Simulation summary

With HSE06, we obtain for zirconium germanate (ZrGeO4) (I41/a) a computed smallest direct gap of 5.994 eV.

In experiments on MgZnO2 (alloy, P63mc), the band gap is 4.5 eV (film). Calculations on a (100) slab of MgZnO2 (P-4m2) (d_slab = 8.1 Å) with r2SCAN yield a computed smallest direct gap of 2.436 eV.

With HSEsol, we obtain for the (11-20) surface of RbLiPbCl6 (P312) (13.2 Å film) a computed smallest direct gap of 1.430 eV.

With sX-LDA, we obtain for a (11-20) slab of La2LuScO6 (P3m1) (d_slab = 7.4 Å) a computed smallest direct gap of 3.995 eV.

Calculations on a (0001) thin film of AcAt3 (t ≈ 12 Å, outermost At atoms replaced with Cl) with HSE06 yield a computed smallest direct gap of 2.856 eV.

Calculations on a (010) slab of Ga2AlAsSe3 (Cm) (d_slab = 7.7 Å) with HSE06 (remark: doubtful: the cells may differ in a second way, such as a distortion that only some of them made, so their differences needn't come from the stated change) yield a computed smallest direct gap of 2.603 eV.

Calculations on a (010) slab of TiSi2C3 (Imm2) (d_slab = 9.6 Å) with HSE06 yield a computed smallest direct gap of 1.044 eV.

Calculations on the (001) surface of AlNbO4 (P2/c) (12.2 Å film) with HSE03 yield a computed smallest direct gap of 4.123 eV.

Calculations on the (10-10) surface of Sr3P2 (P-3m1) (8.8 Å film) with r2SCAN yield a computed smallest direct gap of 0.317 eV.

Calculations on the (100) surface of PdF4 (Fdd2) (11.5 Å film) with HISS yield a computed smallest direct gap of 2.496 eV.

With HSE12, we obtain for a (100) slab of InB4Sb5 (Imm2) (d_slab = 3.7 Å) a computed smallest direct gap of 1.832 eV.

Calculations on KTlCdSnTe4 (I222) with HISS yield a computed smallest direct gap of 2.155 eV and a hole mass (harmonic mean over directions) of 0.671 m_e.

Calculations on the (010) surface of BaAg2Te2 (Pnma) (6.9 Å film) with HSE06 yield a computed smallest direct gap of 1.550 eV.

Calculations on a (010) slab of thallium(III) fluoride (TlF3) (Pnma) (d_slab = 3.5 Å) with HSE06 yield a computed smallest direct gap of 4.351 eV.

Calculations on a (100) slab of Mg5STe4 (I-4m2) (d_slab = 6.7 Å) with HSEsol (remark: doubtful: the cells may differ in a second way, such as a distortion that only some of them made, so their differences needn't come from the stated change) yield a computed smallest direct gap of 2.887 eV.

With HSE12, we obtain for a (010) slab of Y2ScAlO6 (P21/c) (d_slab = 11.1 Å) a computed smallest direct gap of 5.429 eV.